Simulation summary

compound & space group & theory & result & lab value \\
\hline
CaZnTi2O6 & P42mc & HSE06 & theoretical band gap 3.6 eV & - \\
Ga3 Ir1 & P4_2/mnm, no. 136 & r2SCAN & net magnetic moment 0.0 μB/atom & - \\
Al1 H6 Li1 Sr1 & F-43m, no. 216 & r2SCAN & volume 11 Å³/atom & - \\
BiSbI2 & C2/m & r²SCAN+D4 & density-of-states mass of the electrons 0.51 mₑ; electrons' least distance to the next band, among the states near their edge 0.02 eV; electron mass in the lightest direction 0.13 mₑ; electron mass in the heaviest direction 5.13 mₑ; electrons' distance to the next band at their edge 0.11 eV; density-of-states mass of the holes 0.77 mₑ & - \\
TiNi2Si2 & I4/mmm & r2SCAN & root-mean-square Fermi velocity 3.69 10⁵ m/s & - \\
Cs1 K1 P3 & Fmmm, no. 69 & r2SCAN & density 2.69 g/cm³; energy above competing phases 3 meV/atom; cohesive energy 2.93 eV/atom & - \\
Lu1 S6 Zr3 & C2/m, no. 12 & PBEsol & formation energy -1.8 eV/atom & - \\
H3 Ti2 & P4_2/mcm, no. 132 & r2SCAN & net magnetic moment 0.0 μB/atom & - \\
Nb2 O5 & C2, no. 5 & HSE06 & theoretical least direct gap 3.09 eV & Nb2 O5 (orthorhombic T-phase, Pbam): band gap 3.42 eV (powder, UV-vis spectroscopy) \\
F19 Ge3 Hg4 Rb3 & C2/m, no. 12 & HSE06 & theoretical band gap 5.3 eV & - \\
Al4 Pt3 Rb1 & P4/mmm, no. 123 & r2SCAN & net magnetic moment 0.0 μB/atom & - \\
In1 P1 S4 & I-4, no. 82 & HSE06 & theoretical least direct gap 3.68 eV; density 2.98 g/cm³ & band gap 3.44 eV, density 3.16 g/cm³ (tetragonal) \\